Simulation summary

bulk Janus 3R-MoSSe by optB88-vdW => elastic constant C33 48.09 GPa, elastic constant C44 14.53 GPa, Poisson's ratio (Hill average) 0.236
MgSnO₂ (space group P4mm, no. 99), cell parameters taken from CdSnO₂ by rSCAN => computed smallest direct gap 2.136 eV
CsCl-type IrGa, cell parameters taken from IrAl by rSCAN => computed band gap 0.00 eV
Pd₃Sb (space group I4̄, no. 82) by DFT-LDA => volume 16.2 Å³/atom
hexagonal Sb2Te (space group P-3m1), -1% biaxial strain in the (0001) plane by PBE+D3(BJ) => lattice constant a 4.264 Å, lattice constant c 17.41 Å, density 6.748 g/cm³, mean distance to the nearest neighbour 2.982 Å, shortest distance from Te to its first shell of neighbours 3.006 Å, longest distance from Te to its first shell of neighbours 3.398 Å [lab value: unstrained Sb2Te (P-3m1): a = 4.272, c = 17.633 Å]
CrVSe₄ (space group Cmmm, no. 65), P = 5 GPa by DFT-LDA => magnetic moment 0.25 μB/atom
TiO₂ (space group P6₂22, no. 180) by GGA-PBE => density 2.192 g/cm³, mean distance to the nearest neighbour 1.822 Å, lattice constant a 5.756 Å, lattice constant c 6.324 Å, mean distance from the Ti site to its 4 nearest neighbours 1.822 Å [lab value: TiO2 (tetragonal 4/mmm): density = 4250 kg/m³ (single crystal)]
InAl₂P₃ (space group Pmm2, no. 25), -3.6% isotropic strain within the (010) plane by GGA-PBE => lattice constant a 3.848 Å, lattice constant b 12.30 Å, lattice constant c 5.444 Å, density 3.373 g/cm³, mean distance to the nearest neighbour 2.376 Å, shortest distance from Al to its first shell of neighbours 2.331 Å
Ag₄OS (space group P4̄3m, no. 215) by PBEsol+D3(BJ) (remark: without LO-TO splitting) => highest zone-center phonon 558 cm-1
InBNSb (space group Cm) by optB88-vdW => density of states within about 0.2 eV of the Fermi level 0.352 states/eV per atom, mean Fermi velocity 6.458 10⁵ m/s
MgGeN2 (space group R-3m), -1% biaxial strain in the (0001) plane by MACE-MPA-0+D3(BJ) (machine-learned potential) => volume 9.4 Å³/atom
CdI2-type HfS₂ by HSE06 hybrid DFT => computed band gap 1.64 eV [lab value: band gap = 2.0 eV (indirect)]
Sr3CrGaO6 (space group R-3c) by PBE+U => volume 13.6 Å³/atom
K4PBr (space group R-3m), on the lattice of K4PCl by GGA-PBEsol => bulk modulus 14 GPa
Cd₂HfSnO₆ (space group P4/m, no. 83) by GGA-PBE => hole mass (harmonic mean over directions) 1.706 m_e
HfWNbN3 (space group Imm2) by GGA-PBE (remark: doubtful: it includes the strain energy of another functional's geometry) => formation energy -0.85 eV/atom
GaP (space group R3̄m, no. 166) by GFN1-xTB (tight binding) => volume 23.6 Å³/atom [lab value: GaP (F-43m): volume = 20.24 Å³/atom (diffraction)]
Al₂O₃ (space group R3m, no. 160), (0001)-plane biaxial strain: -3%, cell clamped out of plane by rigid-ion Morse (force field) => energy relative to the unstrained cell 35.05 meV/atom, mean in-plane stress, positive in tension -22.93 GPa
Ta₃AlC₄ (space group Cmmm, no. 65) by MACE-MPA-0 (machine-learned potential) => bulk modulus 320 GPa
beta-GaSe (space group P6₃/mmc, no. 194), P = 1.5 GPa by r2SCAN+D3(BJ) => electron effective mass 0.34 m_e [lab value: GaSe (hexagonal, P63/mmc) at ambient pressure: electron mass = 0.5 m_e (in the basal plane)]
WRe₃STe₇ (space group Pm, no. 6) by r2SCAN+rVV10 => density of states within about 0.4 eV of the Fermi level 0.396 states/eV per atom
SiO₂ (space group P6₂22, no. 180), (101̄0)-plane biaxial strain: +2%, cell clamped out of plane by PBE+D3(BJ) => computed band gap 5.45 eV [lab value: unstrained SiO2 (phase not stated): band gap = 9.0 eV (300 K)]
Ta5CrC3N3 (space group Imm2) by PET-OMat-S (machine-learned potential) => lowest optical phonon at the zone centre (negative if imaginary) 88.76 cm⁻¹
BaPbSn₂O₆ (space group P4/mmm, no. 123) by SevenNet-0 (machine-learned potential) => bulk modulus 143 GPa
PdMn (space group P4/mmm, no. 123) by revPBE (remark: not the ground state) => density of states within about 0.2 eV of the Fermi level 0.412 states/eV per atom, mean Fermi velocity 5.698 10⁵ m/s, spin polarisation near the Fermi level -38.11 %, largest spin moment on one atom 3.807 μB [lab value: PdMn (CuAuI type, P4/mmm): ordered moment = 4.4 μB (for Mn, 298 K, neutron diffraction)]
Ga₂AlP₃ (space group I4̄m2, no. 119), +1% isotropic strain within the (110) plane by GGA-PBEsol => energy relative to the unstrained cell 1.579 meV/atom, mean in-plane stress, positive in tension 1.316 GPa
CuAlSiSe4 (space group I-4), +3% biaxial strain in the (001) plane by DFT-LDA => computed smallest direct gap 1.770 eV
AlN, -2.4% isotropic strain within the (101̄0) plane by GW (G₀W₀@PBE) => computed smallest direct gap 5.805 eV [lab value: unstrained AlN (hexagonal, P63mc): band gap = 6.28 eV (0 K)]
Ge₂Bi₂SeTe₄ (space group Cm, no. 8), +1% isotropic strain within the (001) plane by HSE06@PBE (remark: doubtful: the k-points may have missed a band edge, or a crossing of bands) => computed band gap 0.56 eV
Ga₄As₂N₃Sb₃ (space group Cm, no. 8) by r2SCAN meta-GGA => formation energy 0.07 eV/atom
MnPdTe₂ (space group P3̄m1, no. 164), uniaxial strain ∥ [0001]: -1% by GGA-PBEsol => lattice constant a 4.144 Å, lattice constant c 5.635 Å, density 8.252 g/cm³, mean distance to the nearest neighbour 2.769 Å, shortest distance from Mn to its first shell of neighbours 2.762 Å, longest distance from Mn to its first shell of neighbours 2.818 Å
K2LiVS4 (space group Fddd), +2% biaxial strain in the (001) plane, other dimensions held by PBEsol+U => electron effective mass 1.85 m_e